Calculated properties

formula & space group & case & functional & remark & result & observed \\
\hline
ditellurium iodide & C2/m, #12 & - & r2SCAN+D3(BJ) & - & bulk modulus B$_{0}$ 18 GPa & - \\
MoIr3 & P63/mmc & -1% biaxial strain in the (0001) plane & EV93 & doubtful: the average over energy may be far from the value at the Fermi level itself, and can even change the other way & density of states within about 0.2 eV of the Fermi energy 0.596 states/eV per atom & - \\
dicalcium ruthenate & Cmce, #64 & - & DFT-r2SCAN & - & cell volume per atom 12.5 Å³/atom & Ca2RuO4 (Pbca): volume = 12.69 Å³/atom (diffraction) \\
Co$_{4}$Si & I4/m, #87 & spins ferromagnetic & MVS & - & density of states within about 0.4 eV of the Fermi energy 1.081 states/eV per atom; degree of spin polarisation around E$_{F}$ -69.36 %; maximum site-projected spin moment 1.656 μ_B & - \\
alpha-tantalum hemicarbide & - & - & SevenNet-l3i5 (machine-learned potential) & - & C44 91.04 GPa; Poisson's ratio (Voigt–Reuss–Hill average) 0.335; polycrystalline longitudinal sound velocity 5.108 km s⁻¹; polycrystalline shear wave velocity 2.546 km s⁻¹; elastic Debye temperature θ$_{D}$ 352.6 K & - \\
NiPd$_{5}$Ru$_{6}$ & Immm, #71 & - & DFT-r2SCAN & - & mass density 11.98 g/cm3; avg. NN distance r$_{NN}$ 2.640 Å; lattice parameter a 3.759 Å; unit cell dimension b 7.818 Å; unit-cell parameter c 11.29 Å; ⟨d$_{NN}$⟩ (Ru site, 12-fold coordination) 2.695 Å & - \\
spinel ZnGa2O4 & Fd-3m & - & MS-B86bl & doubtful: it includes the strain energy of another functional's geometry & ΔH$_{f}$ -1.65 eV per atom & - \\
Bi$_{2}$AgCa & P4/nmm, #129 & - & PET-MAD-S 1.6 (machine-learned potential) & - & cell volume per atom 27.1 Å³/atom & - \\
Cu$_{6}$Ta$_{7}$ & R$\bar{3}$m, #166 & - & optB88-vdW & - & density of states within about 0.4 eV of the Fermi energy 0.778 states/eV per atom & - \\
GaZnTi & P6$_{3}$/mmc, #194 & - & PET-OMat-S (machine-learned potential) & - & ΔH$_{f}$ -0.33 eV per atom & - \\
ZnPb$_{2}$HgSeTe$_{3}$ & Pmm2, #25 & - & PET-OMat-S (machine-learned potential) & without LO-TO splitting & top zone-centre optical mode 145 cm-1 & - \\
ordered MnGe$_{0.5}$Sn$_{0.5}$ & P4/mmm, #123 & - & DFT-r2SCAN & not the ground state; doubtful: it includes the strain energy of another functional's geometry & ΔH$_{f}$ 0.30 eV per atom & - \\
ZnRu$_{2}$CrN & P4/mmm, #123 & - & DFT-r2SCAN & - & density of states within about 0.2 eV of the Fermi energy 0.368 states/eV per atom; degree of spin polarisation around E$_{F}$ 38.16 %; shear modulus (VRH average) 118.9 GPa; aggregate Young's modulus Y (VRH) 302.8 GPa; C11 446.4 GPa; C12 143.6 GPa & - \\
AlRbSe$_{2}$O$_{8}$ & P$\bar{3}$m1, #164 & - & DFT-HSE06 & - & calculated smallest direct gap 5.093 eV & - \\
AlCo$_{4}$Ta$_{3}$ & P4/mmm, #123 & - & EAM (force field) & - & cell volume per atom 13.7 Å³/atom & - \\
zinc hexafluorotitanate & Fm$\bar{3}$m, #225 & - & DFT-PBEsol & - & lowest zone-center optical phonon frequency (negative if imaginary) -44.05 cm-1 & - \\
Au2I4BrCl & Pm & - & BEEF-vdW & - & cell volume per atom 40.8 Å³/atom & - \\
Mg2Pt4B & Cmmm & -3% biaxial strain in the (001) plane, other dimensions held & HSE03 & - & calculated band gap 0.00 eV & - \\
iodine pentafluoride & Cmc2$_{1}$, #36 & - & DD-r2SCANH & - & calculated band gap 9.56 eV & - \\
ordered GaAs$_{0.2}$Sb$_{0.8}$ & I$\bar{4}$, #82 & -0.75% biaxial strain in the (110) plane & DFT-HSE06 & - & calculated band gap 0.85 eV & unstrained GaAs0.2Sb0.8 (alloy, F-43m): band gap = 0.68 eV (polycrystal, 300 K, optical) \\
aluminum nitride & - & - & DFT-PBEsol & - & cell volume per atom 10.5 Å³/atom & volume = 10.43 Å³/atom (diffraction) \\
Ga7AlTe2Se6 & P3m1 & +2% uniaxial strain along [1-100] & r2SCAN+D3(BJ) & - & lattice parameter a 3.890 Å; unit-cell parameter c 32.41 Å; mass density 4.925 g/cm3; avg. NN distance r$_{NN}$ 2.476 Å; minimum first-shell distance around Te 2.605 Å; maximum first-shell Te–neighbour separation r$_{max}$ 2.614 Å & - \\
NaCl-type indium arsenide & - & - & DFT (LDA) & without LO-TO splitting & top zone-centre optical mode 129 cm-1 & InAs (F-43m): highest zone-centre phonon = 215 cm⁻¹ (polycrystal, far-infrared reflectivity) \\
Pt$_{2}$SnS$_{2}$Se$_{4}$ & P3m1, #156 & -0.75% uniaxial strain along [0001] & rev-vdW-DF2 & - & cell volume per atom 21.5 Å³/atom & - \\
antifluorite Mg2Ge & Fm-3m & - & DFT-r2SCAN & - & shear modulus (VRH average) 50.15 GPa; aggregate Young's modulus Y (VRH) 116.2 GPa; C11 125.3 GPa; C12 22.29 GPa; C44 49.28 GPa & shear modulus = 46.8 GPa (Voigt average from measured stiffnesses), C11 = 117.9 GPa, C12 = 23 GPa, C44 = 46.5 GPa \\
Rh$_{2}$MnS$_{4}$ & Fd$\bar{3}$m, #227 & - & GW (G0W0@HSE06) & - & calculated band gap 1.84 eV & - \\
Hf3Co & Cmcm & - & DFT-HSE06 & doubtful: it includes the strain energy of another functional's geometry & ΔH$_{f}$ -0.03 eV per atom & - \\
Cs2IrF6 & P-3m1 & - & DFT-HSE06 & doubtful & calculated band gap 2.15 eV & - \\
C$_{8}$H$_{6}$Se$_{2}$ & P2$_{1}$/c, #14 & - & rVV10 & - & calculated band gap 2.17 eV & - \\
SnHgCu$_{2}$S$_{2}$Te$_{2}$ & Fmm2, #42 & - & DFT-r2SCAN & - & cell volume per atom 25.7 Å³/atom & - \\
BiCdI & P2$_{1}$/m, #11 & - & rVV10 & - & ΔH$_{f}$ -0.43 eV per atom & - \\
SnPb$_{5}$Se$_{6}$ & P$\bar{3}$m1, #164 & - & DFT-PBEsol & doubtful: it includes the strain energy of another functional's geometry & ΔH$_{f}$ -0.58 eV per atom & - \\